- HgF2·H2O (space group Cm, #8), start: r²SCAN: GW (G0W0@r²SCAN) calculated electronic band gap 4.83 eV
- CsClF2 (space group R-3m, #166): HSE06 calculated electronic band gap 5.60 eV
- ilmenite-type NiMnO3: HSE06 calculated electronic band gap 3.28 eV; vs observed: NiMnO3 (rhombohedral, R-3): band gap = 2.2 eV (nanostructure, UV-visible absorption)
- MgPdCuSi (space group F-43m, #216): r2SCAN calculated electronic band gap 0.00 eV
- TeIBr (space group P2_1/c, #14): optB86b-vdW calculated electronic band gap 0.63 eV
- ilmenite-type CdGeO3: HSE06 calculated electronic band gap 3.38 eV
- CuHgSI (space group Pna2_1, #33): HSE06 calculated electronic band gap 1.76 eV
- MgGa2S4 (space group R-3m, #166): r²SCAN+rVV10 calculated electronic band gap 1.69 eV
- TiSnO4 (space group I-4m2, #119): HSE06 calculated electronic band gap 3.96 eV
- Ra2LuPaO6 (space group Fm-3m): HSE06 calculated electronic band gap 5.38 eV
- Y2ScOsC4 (space group Immm): r2SCAN calculated electronic band gap 0.00 eV
- NaHTe (space group R3m): DD-RSH-CAM with spin-orbit coupling calculated electronic band gap 3.24 eV
- MgS2 (space group Ibam, #72): HSE06 calculated electronic band gap 2.72 eV
- KAlBr4 (space group Pnna, #52): r2SCAN calculated electronic band gap 4.84 eV
- Ba3Al2F12 (space group Pnnm): HSE06 calculated electronic band gap 9.21 eV
- CsTlI3 (space group R-3, #148): HSE06 calculated electronic band gap 0.38 eV